Benchmark for NpOS (P4/nmm)

Lattice constant a. Calculations give 3.742 Å with PBEsol. Experiment gives 3.83 Å (tetragonal), 3.82 Å (PbFCl type), 3.809 Å (100 K, diffraction) and 3.825 Å (PbFCl type).

Lattice constant c. Calculations give 6.599 Å with PBEsol. Experiment gives 6.654 Å (PbFCl type) and 6.623 Å (PbFCl type).

Volume. Calculations give 16 Å³/atom with MACE-MPA-0 (machine-learned potential), 15.4 Å³/atom with PBEsol and 16.36 Å³/atom with r2SCAN. Experiment gives 16.08 Å³/atom (100 K, diffraction) and 16.23 Å³/atom (diffraction).